Simulation summary

Task: estimate the LDA result for GaBAsSb (R3m, #160) (under an applied pressure of 1 GPa).
Answer: average volume per atom 19 Å3/atom

Q: What does GGA-PBE give for PdNi3 (R-3m, #166) (ferromagnetic)?
A: The average volume per atom is 12 Å3/atom.

Q: What does GGA-PBEsol give for Li2TaNbS6 (R-3)?
A: The average volume per atom is 18 Å3/atom.

Q: What does GGA-PBE give for rock-salt InN (Fm-3m)?
A: The average volume per atom is 13 Å3/atom.
Experiment gives InN (P63mc) a volume of 15.39 Å³/atom (diffraction).

Q: What does GGA-PBE give for VO2 (Pnma, #62)?
A: The average volume per atom is 16 Å3/atom.
In the lab, VO2 (P21/c) shows a volume of 9.79 Å³/atom (diffraction).

Task: estimate the r²SCAN result for Ti5S8 (C2/m, #12) (ε_biax = +2.4% in the (001) plane).
Answer: average volume per atom 19 Å3/atom

Task: estimate the PET-OMAD-S (machine-learned potential) result for LaCuOS (P4/nmm, #129) (ε_biax = -2% in the (001) plane).
Answer: average volume per atom 16 Å3/atom
When unstrained LaCuOS (P4/nmm) is measured, the volume is 17.00 Å³/atom (diffraction).

Q: What does GGA-PBE give for SiGe5Sb8 (Pm, #6)?
A: The average volume per atom is 34 Å3/atom.

Task: estimate the SevenNet-l3i5 (machine-learned potential) result for CuZnSe2 (Pmc21, #26).
Answer: average volume per atom 22 Å3/atom

Task: estimate the PBE+D3(BJ) result for VSnS4 (P3m1, #156) (AFM, alternating (0001) planes).
Answer: average volume per atom 20 Å3/atom

Task: estimate the PET-OMat-S (machine-learned potential) result for SnSiO4 (P-6m2, #187).
Answer: average volume per atom 23 Å3/atom

Q: What does PET-OMAD-S (machine-learned potential) give for Nb5N6 (P63/mcm, #193) (uniaxial [11-20] strain of +3.6%)?
A: The average volume per atom is 11 Å3/atom.
As measured, unstrained Nb5N6 (P63/mcm) has a volume of 11.02 Å³/atom (diffraction).

Q: What does SevenNet-l3i5 (machine-learned potential) give for Ni9Al2Ge (P4/mmm, #123)?
A: The average volume per atom is 11 Å3/atom.

Q: What does PET-OMat-S (machine-learned potential) give for Ta4Nb2N3 (Cm) (+1% biaxial strain in the (001) plane)?
A: The average volume per atom is 14 Å3/atom.

Q: What does LDA give for rock-salt ZrN (Fm-3m)?
A: The average volume per atom is 12 Å3/atom.
When ZrN (Fm-3m) is measured, the volume is 11.99 Å³/atom (diffraction).

Task: estimate the optB88-vdW result for baddeleyite-type TiO2.
Answer: average volume per atom 10 Å3/atom
In experiments on it, the volume is 8.68 Å³/atom (diffraction).

Q: What does CHGNet 0.3.0 (machine-learned potential) give for cubic PbHfO3?
A: The average volume per atom is 14 Å3/atom.
Experimentally, PbHfO3 (Pbam) has a volume of 14.10 Å³/atom (100 K, diffraction).

Q: What does PET-OMat-S (machine-learned potential) give for Ni4SiGe3 (Pm, #6)?
A: The average volume per atom is 13 Å3/atom.

Q: What does rev-vdW-DF2 give for Ti3MoS2Se6 (P3m1, #156)?
A: The average volume per atom is 21 Å3/atom.

Q: What does SevenNet-0+D3(BJ) (machine-learned potential) give for RbTlBi2O4 (C2, #5)?
A: The average volume per atom is 21 Å3/atom.

Task: estimate the GGA-PBE result for HfTaGa4 (Pmmm, #47).
Answer: average volume per atom 17 Å3/atom

Task: estimate the LDA result for Ga5InN6 (P-3m1, #164).
Answer: average volume per atom 10 Å3/atom

Task: estimate the SevenNet-l3i5 (machine-learned potential) result for MgZn2Te3 (P3m1, #156) (under an applied pressure of 2 GPa).
Answer: average volume per atom 30 Å3/atom

Q: What does PBE+U give for rutile ZnF2?
A: The average volume per atom is 12 Å3/atom.
In the lab, it shows a volume of 11.55 Å³/atom (diffraction).

Q: What does revPBE give for ScGaO3 (Pm-3m)?
A: The average volume per atom is 14 Å3/atom.

Q: What does PET-OMat-S (machine-learned potential) give for CaPbTi2O5S (Amm2, #38) (under an applied pressure of 5 GPa)?
A: The average volume per atom is 14 Å3/atom.

Q: What does PET-MAD-S 1.6 (machine-learned potential) give for InAuCu (Imma, #74)?
A: The average volume per atom is 17 Å3/atom.

Task: estimate the GGA-PBEsol result for cubic Rb2SnI6.
Answer: average volume per atom 42 Å3/atom
As measured, it has a volume of 43.36 Å³/atom (diffraction).

Q: What does GGA-PBEsol give for InGa2Al2As5 (Cm)?
A: The average volume per atom is 24 Å3/atom.

Task: estimate the GGA-PBE result for Cu2FeSnS4 (Fmm2, #42) (ε_biax = +1.5% in the (001) plane).
Answer: average volume per atom 20 Å3/atom
Experimentally, unstrained Cu2FeSnS4 (P-42m) has a volume of 19.84 Å³/atom (diffraction).

Q: What does LDA give for FeB4 (Pnnm, #58) (ε_biax = -2.4% in the (100) plane)?
A: The average volume per atom is 7 Å3/atom.
Measurements on unstrained FeB4 (Pnnm) find a volume of 7.28 Å³/atom (diffraction).

Q: What does RPBE give for tetragonal ZrO2?
A: The average volume per atom is 12 Å3/atom.
When ZrO2 (P42/nmc) is measured, the volume is 11.16 Å³/atom (diffraction).